HSE06 predicts that Sr$_2$N$_2$H [C2/c, no. 15] has a min. optical phonon freq. at Γ (imag. as negative) of 83.89 cm^-1.

r²SCAN+rVV10 gives Ni$_2$Cu$_2$Al [I4/mmm, no. 139] (+2% (001) biaxial strain, out-of-plane dimension fixed) a density of electronic states g(E) within roughly 0.2 eV on either side of the Fermi level of 0.439 states/eV per atom, a total energy per atom referenced to zero strain of 10.25 meV per atom and an average in-plane stress (σ$_{xx}$ + σ$_{yy}$)/2 (tensile > 0) of 6.974 GPa.

r2SCAN predicts that Fr$_2$NaGaCl$_5$F [I4mm, no. 107] has a computed E$_g$ of 3.65 eV.

r²SCAN+D3(BJ) predicts that CaClI [C2/m] (at 2 GPa) has a cell volume per atom of 31.2 Å3/atom.

PBEsol predicts that Ba$_3$Mg$_3$Sb$_2$AsH$_3$ [R3, no. 146] has a bulk modulus K of 37 GPa.

PBEsol+DMFT gives MnNiF$_6$ [R$\bar{3}$, no. 148] a computed E$_g$ of 3.51 eV.

GAM gives In$_2$Ga$_2$BAs$_5$ [I$\bar{4}$m2, no. 119] a cell volume per atom of 24.5 Å3/atom.

PBEsol gives VMoN$_2$ [Pnnm, no. 58] a crystal density of 7.947 g/cm³, a mean nearest-neighbour (NN) spacing of 2.088 Å, a lattice parameter along the a axis of 4.811 Å, a cell length b of 5.463 Å, a unit cell dimension c of 2.781 Å and a ⟨d$_{NN}$⟩ (V site, 6-fold coordination) of 2.101 Å.

PBEsol gives tetragonal lanthanum orthoniobate (+1.6% (001) biaxial strain, out-of-plane dimension fixed) a total energy per atom referenced to zero strain of 6.613 meV per atom and an average in-plane stress (σ$_{xx}$ + σ$_{yy}$)/2 (tensile > 0) of 4.594 GPa.

SCAN+rVV10 predicts that NbVS3Te [P3m1] has a magnetic moment per atom of 0.15 μ_B/atom.

PBEsol gives NbNi$_3$Al$_4$ [Pm, no. 6] a min. optical phonon freq. at Γ (imag. as negative) of 65.42 cm^-1.

PBEsol predicts that NaIF$_2$ [P6$_3$/mmc, no. 194] has a computed lowest direct bandgap of 0.430 eV.

PBE0 predicts that tetragonal YNbO4 [I41/a] (+2.4% biaxial strain in the (001) plane, other dimensions held) has a computed E$_g$ of 6.18 eV. In experiments on unstrained YNbO4 (C2/c), the band gap is 4.1 eV.

HSE06 gives BaMnFeP$_2$ [I$\bar{4}$m2, no. 119] (remark: doubtful: the cells may be in different spin or electronic states, so their differences needn't come from the stated change) a magnetic moment per atom of 1.40 μ_B/atom.

DD-RSH-CAM predicts that GaAl$_7$N$_8$ [Cmmm, no. 65] ((001) in-plane biaxial strain of +2%) has a computed E$_g$ of 5.13 eV.

LDA predicts that Sc$_2$Ti$_3$Ir [R$\bar{3}$m, no. 166] has a magnetic moment per atom of 0.22 μ_B/atom.

r²SCAN+SOC predicts that GaAl$_4$NAs$_4$ [Imm2, no. 44] (under 6 GPa) has a cell volume per atom of 18.8 Å3/atom.

vdW-DF3-opt2 predicts that TiNbSe$_4$ [P2/m, no. 10] has a density of electronic states g(E) within roughly 0.2 eV on either side of the Fermi level of 0.505 states/eV per atom.

TM predicts that Ba$_8$SbP$_3$ [Amm2, no. 38] (remark: doubtful) has a density of electronic states g(E) within roughly 0.4 eV on either side of the Fermi level of 0.600 states/eV per atom.

PBEsol gives Sc2MnNbO7 [Cm] a magnetic moment per atom of 0.36 μ_B/atom.

PBEsol+D3(BJ) gives cristobalite-type boron arsenate a cell volume per atom of 11.3 Å3/atom. In the lab, it shows a volume of 11.26 Å³/atom (diffraction).

DD-r²SCANH gives LiTaRuSi [F$\bar{4}$3m, no. 216] a computed lowest direct bandgap of 2.081 eV.

PBEsol predicts that CdZn$_5$S$_4$Te$_2$ [Cm, no. 8] (remark: doubtful) has an ε(0) of 10.3.

PET-OMAD-S (machine-learned potential) predicts that zinc-blende ZnS [F$\bar{4}$3m, no. 216] ([110], [001] shear strain component = +1.5%) has a κ$_l$,avg (300 K) of 41.27 W/(m·K) and a directionally averaged lattice thermal conductivity at 300 K without isotope scattering of 47.81 W/(m·K). In the lab, unstrained ZnS (sphalerite, F-43m) shows a thermal conductivity of 26.6 W/(m K).

HSE06 gives Cs$_2$SnHgBr$_6$ [R$\bar{3}$, no. 148] ((0001) in-plane biaxial strain of +1.2%) a cell volume per atom of 37.8 Å3/atom.

r²SCAN+rVV10 gives MnNi2O6 [P-31m] a ΔH$_f$ of -1.27 eV atom⁻¹.

PET-OMAD-S (machine-learned potential) predicts that RuGe$_2$ [C2/m, no. 12] (under 5 GPa) has a cell volume per atom of 14.8 Å3/atom.

M08-HX predicts that Zn$_5$NiO$_6$ [C2/m, no. 12] ([100], [010] shear strain component = +4.5%) has a largest single-site spin moment (m$_{max}$) of 1.774 Bohr magnetons.

LDA predicts that Pt$_2$CuAl [I4/mmm, no. 139] has a density of electronic states g(E) within roughly 0.2 eV on either side of the Fermi level of 0.238 states/eV per atom, an average Fermi velocity of 9.682 10⁵ m/s and a relative energy vs. the P4/mmm polymorph of -3.83 meV per atom.

PET-MAD-S 1.6 (machine-learned potential) gives LiYTe$_2$ [P3m1, no. 156] a C44 of 4.89 GPa and a Voigt-Reuss-Hill Poisson ratio ν$_{VRH}$ of 0.321.

PBEsol gives LiYSe$_2$ [P4/mmm, no. 123] a ΔH$_f$ of -1.64 eV atom⁻¹.

SCAN gives NiBi$_2$ [C2/m, no. 12] (+2.4% axial strain in the [001] direction) a density of electronic states g(E) within roughly 0.2 eV on either side of the Fermi level of 0.470 states/eV per atom.